Simulation summary

When Cl_O (next to 3 Cd and 1 Zn) in ordered Cd0.5Zn0.5O in R3m (substituted fraction x = 1/14) is calculated with DFT (r2SCAN), the lattice constant a is 3.400 Å, the lattice constant c is 17.44 Å, the mean distance from the doped site to its 4 nearest neighbours is 2.530 Å and the change in volume per atom is 3.680 %.
When neutral Va_Mo (site 2 of 2) in ordered W0.25Mo0.75C in Pmm2 (32-atom supercell) is calculated with PW91, the density of states within about 0.4 eV of the Fermi level is 0.326 states/eV per atom.
When neutral Va_Ge (site 1 of 2) in 4H-GeC (32-atom supercell at -2% (0001) epitaxial strain) is calculated with HSE06+D3(BJ), the calculated widest gap near the Fermi level is 0.886 eV and the calculated gap between filled and empty levels is 0.000 eV.
We ran PBE+D3(BJ) on MoSSe in P-6m2 and found that its lattice constant a is 3.209 Å and its lattice constant c is 12.39 Å.
When B1 AlAs (110) (13.0 Å thick) is calculated with DFT (PBEsol), the density of states at the Fermi level is 0.273 states/eV per atom.
We ran PBE0@PBE on wurtzite GaP (10-10) in P63mc (10.0 Å thick) and found that its calculated smallest direct gap is 2.911 eV. As measured, GaP (P63mc) has a band gap of 2.19 eV (nanostructure, film, 10 K, photoluminescence excitation).
We ran DFT (PBEsol) on ordered Cd0.5Hg0.5S0.5Se0.5 in P3m1 and found that its volume is 26.9 Å³ per atom.
When MgW (100) in Cmmm (6.7 Å thick) is calculated with DFT (PBE), the surface energy is 1.82 J/m².
We ran SevenNet-l3i5 (machine-learned potential) on O_N in In2NAs in P3m1 (substituted fraction x = 1/9) and found that its substitution energy is -2.58 eV.
We ran DFT (PBE) on Re (0001) in P63/mmc (15.7 Å thick) and found that its mean distance to the nearest neighbour is 2.695 Å, its distance between the film's outermost nuclei is 13.30 Å and its shortest distance between two atoms is 2.662 Å.
We ran DFT (PBEsol) on MoHfS4 in P-6m2 and found that its density of states within about 0.4 eV of the Fermi level is 0.160 states/eV per atom.
We ran WC on neutral Li_i in ordered KBr0.5Cl0.5 in P4/mmm (32-atom supercell) (remark: doubtful: the moment doesn't fit the electron count, so bands are partly filled on this k-mesh) and found that its calculated widest gap near the Fermi level is 4.652 eV and its calculated gap between filled and empty levels is 0.000 eV.
When F substituting for O in rutile-type ZrO2 in P42/mnm (under +1% of biaxial strain in the (001) plane, 12.5% F) is calculated with DFT (PBEsol) (remark: doubtful: the moment doesn't fit the electron count, so bands are partly filled on this k-mesh), the net spin moment of the cell is 0.825 μB and the largest spin moment on one atom is 0.250 μB.
We ran PET-MAD-S 1.6 (machine-learned potential) on ordered CdS0.4Se0.2Te0.4 in R3m and found that its shear modulus (Hill average) is 15.65 GPa, its Young's modulus (Hill average) is 42.18 GPa, its elastic constant C11 is 70.14 GPa, its elastic constant C12 is 34.20 GPa, its elastic constant C13 is 31.81 GPa and its elastic constant C33 is 79.22 GPa.
We ran DFT (r2SCAN) on LuAgSe2 (001) in P212121 (20.1 Å thick) and found that its ionization potential is 6.08 eV.
We ran DFT (PBEsol) on a neutral Co-on-Ge antisite (next to 3 Co and 6 Ti) in Ti3Co3Ge2Si in P3 (27-atom cell) and found that its mean outward shift of the defect site's first shell of neighbours is -0.083 Å and its largest shift of a host atom is 0.146 Å.
When MgSnN2 in R3m is calculated with PBE+D3(BJ), the calculated gap between filled and empty levels is 0.000 eV.
When ZrGeSi (010) in Fdd2 (11.4 Å thick) is calculated with PET-OMat-S (machine-learned potential), the surface energy is 1.42 J/m².
We ran DFT (PBEsol) on the (11-20) surface of MoRh in P-6m2 (4.1 Å film) and found that its density of states within about 0.2 eV of the Fermi level is 1.507 states/eV per atom.
When neutral Va_Ge (site 3 of 3) in ordered Sn0.5Ge1.5SiN4 in Pm (vs. pure elements, 28 atoms/cell) is calculated with DFT (PBEsol), the defect formation energy is 9.06 eV.
We ran DFT (PBEsol) on Rb2LiFeF6 (11-20) in P-3m1 (12.1 Å thick) (remark: doubtful: it includes the strain energy of another functional's geometry) and found that its surface energy is 0.29 J/m².
We ran LDA (VWN) on the (001) surface of ZrTi4N5 in I4/m (8.7 Å film) (remark: doubtful: it includes the strain energy of another functional's geometry) and found that its surface energy is 1.70 J/m².
When a neutral O interstitial in GaB6As in C2 (32-atom cell, from the pure elements) is calculated with r²SCAN+rVV10 (remark: doubtful: it includes the strain energy of another functional's geometry), the defect formation energy is -1.46 eV.
When neutral Y_i in LaYTa2O8 in P2 (24-atom supercell) is calculated with DFT (PBEsol), the calculated widest gap near the Fermi level is 2.070 eV.